Simulation summary

Crystal, Symmetry, Case, Method, Result, observed
LaNbO4, I41/amd, -, r²SCAN+rVV10, compression modulus 120 GPa, LaNbO4 (C2/c): bulk modulus 111 GPa (high-pressure study to 3.3 GPa)
PdSe, P42/m, -, DFT-HSE06, calculated E_gap 0.33 eV, band gap 0.2 eV (thermal gap)
Y2Mo2O7, I41/a, -, r²SCAN+U, ρ_calc 5.86 g/cm^3; energy relative to competing phases -27 meV atom⁻¹, -
Ta7N9, C2/m, (010) surface, DFT-r2SCAN, surface formation energy 1.43 J/m2, -
CsNb3O8, C2/m, -, DFT-HSE06, mean atomic volume 16.3 Å3/atom, -
Tl2OsO6, P42/mnm, -, DFT-r2SCAN, G 39 GPa; E-modulus 107 GPa, -
Zr2MnFeSi2, Pmc21, -, DFT-r2SCAN, formation energy -0.72 eV atom⁻¹, -
ScGaWO6, C2/c, -, DFT-r2SCAN, mean atomic volume 11.3 Å3/atom, -